Calculated properties

| crystal | symmetry | system | method | remark | result | measured |
|---|---|---|---|---|---|---|
| TaMo5 | Cmmm | -1% biaxial strain in the (001) plane | EAM (force field) | - | strain energy 4.356 meV atom⁻¹; mean in-plane normal stress in the tension-positive convention -4.470 GPa | - |
| tetragonal Pd3Au | No. 139 | biaxially strained by -1.5% in the (100) plane | PET-OMat-S (machine-learned potential) | without LO-TO splitting | highest phonon wavenumber at q = 0 (without LO–TO splitting) 196 cm-1 | - |
| Sb2S2Te | C2/m | - | HSE06+D3(BJ) | - | electron effective mass 0.17 mₑ | - |
| rhombohedral LaAuGa2 | No. 166 | biaxially strained by -3% in the (0001) plane | DFT-r2SCAN | - | unit-cell parameter a 4.224 Å; c-axis lattice parameter 16.79 Å; density 9.127 g/cm3; mean nearest-neighbor separation 2.716 Å; shortest Ga–X distance (X in the first shell) 2.576 Å; distance from Ga to its farthest first-shell neighbor 3.626 Å | - |
| orthorhombic GaAl2P3 | No. 44 | -2% [100] uniaxial strain | DFT-r2SCAN | - | distance from Al to its farthest first-shell neighbor 2.366 Å; average lateral strain 0.470 % | - |
| tetragonal HfO2 | - | biaxially strained by -1.2% in the (001) plane | DFT-r2SCAN | - | atomic volume 11 A^3/atom | unstrained HfO2 (P21/c): volume = 11.53 Å³/atom (diffraction) |
| InAl2NP2 | P3m1 | at 4 GPa | rVV10 | - | calculated band-gap energy 0.1 eV | - |
| orthorhombic Nb5Fe | No. 65 | - | MACE-MPA-0 (machine-learned potential) | - | minimum optical phonon frequency ω_min at the Γ point (imaginary modes negative) 145.5 cm-1 | - |
| monoclinic Sr2SnPbSi | No. 6 | +2.4% biaxial strain in (010), no Poisson relaxation | DFT-HSE06 | - | N(E) within ~0.2 eV of EF 0.341 states/eV per atom; strain energy 10.70 meV atom⁻¹; mean in-plane normal stress in the tension-positive convention 2.109 GPa | - |
| Ti2S | P-3m1 | - | DFT-PBEsol | - | C13 98.89 GPa; C33 232.5 GPa; C44 62.84 GPa; Poisson's ratio (Voigt–Reuss–Hill average) 0.322; speed of sound (longitudinal, polycrystalline) 6.702 km s⁻¹; isotropic aggregate VS 3.434 km s⁻¹ | - |
| tetragonal Al8Ge | No. 139 | - | DFT-PBEsol | - | calculated band-gap energy 0.0 eV | - |
| orthorhombic In4NAs3 | No. 38 | - | DFT-r2SCAN | - | distance from As to its farthest first-shell neighbor 2.691 Å | - |
| tetragonal Hf3Ru2Ir | No. 123 | - | SevenNet-l3i5 (machine-learned potential) | - | atomic volume 17 A^3/atom | - |
| hexagonal PdIn | No. 194 | cell parameters taken from AuIn | DFT-r2SCAN | - | mean nearest-neighbor separation 2.831 Å; ⟨d⟩ from the Pd site to its 8 NNs 2.838 Å | - |
| Cs2SnCl4I2 | I4/mmm | - | PET-OMAD-S (machine-learned potential) | - | K0 10 GPa | - |
| tetragonal Re2CoZn | No. 99 | cell parameters taken from Mn2CoZn | PBEsol+DMFT | - | largest lasting magnetic moment of any d shell in the paramagnetic regime 0.547 μ_B; max. instantaneous d moment 1.508 μ_B; mass enhancement factor 1.675 | - |
| cubic LiZrPdIn | No. 216 | cell parameters taken from LiTiPdIn | SCAN | - | calculated band-gap energy 0.9 eV | - |
| orthorhombic CsH2P | No. 38 | - | DFT (LDA) | - | atomic volume 20 A^3/atom | - |
| trigonal K2CoO2F | No. 164 | - | DFT-HSE06 | - | formation energy from the elements -1.7 eV atom⁻¹ | - |
| vacancy-ordered double perovskite Cs2PbCl6 | - | - | DFT-PBEsol | - | K0 11 GPa | - |
| Sc3CuGa2AlGe2 | Amm2 | - | DFT-r2SCAN | - | density 5.497 g/cm3; mean nearest-neighbor separation 2.601 Å; unit-cell parameter a 3.937 Å; lattice constant b 11.80 Å; c-axis lattice parameter 6.633 Å; ⟨d⟩ from the Cu site to its 9 NNs 2.592 Å | - |
| rhombohedral Ge3Si2 | No. 166 | +4.5% biaxial strain in (0001), no Poisson relaxation | DFT-PBEsol | - | minimum optical phonon frequency ω_min at the Γ point (imaginary modes negative) 51.33 cm-1 | - |
| monoclinic In2BNAs2 | No. 8 | - | DFT-HSE06 | - | formation energy from the elements 0.0 eV atom⁻¹ | - |
| tetragonal Al2STe2 | No. 109 | - | DFT-HSE06 | - | calculated minimum vertical band gap 2.459 eV | - |
| Ba3CuN2O | P4/mmm | - | DFT-HSE06 | doubtful: a missing or small moment may come from starting with too little spin, or none | calculated band-gap energy 0.0 eV | - |
| Ce3GaN | Pm-3m | - | PBEsol+SOC | - | calculated band-gap energy 0.0 eV | - |
| rhombohedral Ge5SSeTe3 | No. 160 | - | BEEF-vdW | - | atomic volume 35 A^3/atom | - |
| NiPtAl2 | I-4m2 | - | vdW-DF3-opt1 | - | atomic volume 13 A^3/atom | - |
| orthorhombic Al3In5 | No. 38 | - | DFT-HSE06 | - | atomic volume 23 A^3/atom | - |
| Sr3Mg2Cu2As4 | P-3m1 | - | DFT-PBEsol | - | C13 29.11 GPa; C33 89.55 GPa; C44 40.85 GPa; Poisson's ratio (Voigt–Reuss–Hill average) 0.212; speed of sound (longitudinal, polycrystalline) 4.839 km s⁻¹; isotropic aggregate VS 2.926 km s⁻¹ | - |
| MgY2SiO6 | I4/m | - | DFT-r2SCAN | doubtful | directionally averaged hole effective mass (harmonic mean) 2.344 mₑ | - |
| Ca6SnO8 | Fm-3m | at 3 GPa | TPSSh | - | calculated band-gap energy 4.6 eV | - |